Simulation summary

r²SCAN predicts that CuAuPtSc (Pmmm, No. 47) (+0.75% biaxial strain in the (001) plane) has a lattice parameter b of 3.979 Å, a density of 12.98 g/cm^3, an average nearest-neighbor distance of 2.795 Å, a smallest first-neighbour distance of copper of 2.795 Å, a longest center-to-vertex distance in the Cu coordination polyhedron of 2.857 Å and an out-of-plane strain normal to (001) of -1.163 %.
HSE06+D3 gives C4H10N4O2 (P-1, No. 2) (at 1 GPa) (remark: doubtful: the cells may differ in a second way, such as a distortion that only some of them made, so their differences needn't come from the stated change) a lattice parameter b of 7.788 Å and a cell length c of 8.776 Å. When C4H10N4O2 (P-1) is measured, a = 5.112, b = 7.944, c = 9.247 Å (295 K, X-ray diffraction, on the paper's own axes).